LaTa$_3$O$_9$ (C2/m) | PBEsol | volume: 14.0 Å³/atom; vs observed: LaTa3O9 (Pnma): volume = 12.11 Å³/atom (diffraction)
SnSe, nanosheet, strained -0.75% along both in-plane axes | WC | ionization energy: 4.25 eV
Ba4Zr3PbO12 (Im-3m) | r2SCAN+rVV10 (remark: doubtful: it includes the strain energy of another functional's geometry) | energy of formation: -3.27 eV/atom
NiCo$_2$S$_4$ (Fd$\bar{3}$m), biaxial ε$_∥$ = -2.4%, (110) plane | PBEsol | volume: 13.5 Å³/atom
ScAs (Fm$\bar{3}$m), constrained to the ScP lattice | PBEsol | density of states at the Fermi level: 0.131 states/eV per atom | shear modulus (Hill average): 66.33 GPa | Young's modulus (Hill average): 170.3 GPa | elastic constant C11: 310.9 GPa | elastic constant C12: 41.65 GPa | elastic constant C44: 39.53 GPa
Mg2Zn3O5 (Imm2), -2.25% biaxial strain in the (001) plane | PBE | computed band gap: 1.60 eV; vs observed: Zn0.6Mg0.4O (alloy, wurtzite, P63mc): optical gap = 4.35 eV (film, 298 K, direct-gap plot, excitonic edge, barrier layer, optical transmittance)
Hg$_2$BiCl (R3m) | PW91 (remark: doubtful: it includes the strain energy of another functional's geometry) | energy of formation: -0.15 eV/atom
RuPtCo4Si6 (I-42m) | PET-OMat-S (machine-learned potential) | volume: 13.5 Å³/atom
La$_2$RuBiO$_6$ (Fm$\bar{3}$m) | SevenNet-l3i5 (machine-learned potential) | volume: 15.0 Å³/atom
TaRuO$_4$ (P2$_1$/c) | MACE-MPA-0 (machine-learned potential) (remark: without LO-TO splitting) | top optical phonon: 693 cm-1
MgCdZn$_2$O$_4$ (Cm), -3% strain applied along the [010] axis | PET-OMat-S (machine-learned potential) | volume: 13.3 Å³/atom
Ca5OSe4 (I4/mmm), at 8 GPa | PBEsol | volume: 20.7 Å³/atom
NaYBi$_6$ (P4/mmm), +0.75% strain applied along the [001] axis | PBEsol | volume: 29.0 Å³/atom
WSSe (P-3m1), -1.5% uniaxial strain along [11-20] | PBE+D3(BJ) | lowest optical phonon at the zone centre (negative if imaginary): 27.87 cm⁻¹ | mean electronic relative permittivity: 12.37 | long-wavelength refractive index (mean over directions): 3.518
NaHgBr2 (R-3m) | PET-OMat-S (machine-learned potential) | energy of formation: -0.90 eV/atom
BaSrTi$_2$O$_6$ (P4/mmm), +1.5% strain applied along the [001] axis | PBE | lattice constant a: 3.968 Å | lattice constant c: 8.080 Å | density: 5.440 g/cm³ | mean distance to the nearest neighbour: 2.153 Å | shortest distance from Ba to its first shell of neighbours: 2.806 Å | longest distance from Ba to its first shell of neighbours: 2.876 Å
WRu$_3$ (P2/m), constrained to the WMo$_3$ lattice | PBEsol | mean distance to the nearest neighbour: 2.623 Å | mean distance from the Ru site to its 8 nearest neighbours: 2.738 Å
SnWO5 (Pmn21), -4.5% biaxial strain in the (010) plane | PET-OMat-S (machine-learned potential) | volume: 13.6 Å³/atom
Ti2SiGe (P-6m2), +2% biaxial strain in the (11-20) plane | PBEsol (remark: doubtful) | density of states within about 0.2 eV of the Fermi level: 0.579 states/eV per atom
Al4P3As (Amm2), +2.4% uniaxial strain along [010] | PBEsol (remark: doubtful) | static permittivity: 10.9
SnSSe, nanosheet | HSE06@PBE (remark: doubtful) | ionization energy: 6.88 eV
Ge2SSe3, sheet | PBEsol | density of states within about 0.2 eV of the Fermi level: 0.255 states/eV per atom
fluorite-type SiO$_2$ (Fm$\bar{3}$m) | HSE06@PBE | computed band gap: 3.19 eV; vs observed: SiO2 (phase not stated): band gap = 9.0 eV (indirect)
Cu3Au-type La$_3$In (Pm$\bar{3}$m) | PBE+D3(BJ) | volume: 31.0 Å³/atom; vs observed: volume = 32.88 Å³/atom (diffraction)